LaAgSiS4 (Ama2): calculated and measured properties

Band gap
- calculated, HSE06: 2.64 eV
- calculated, r²SCAN+rVV10: 1.95 eV
- experiment: 2.62 eV (powder, diffuse reflectance)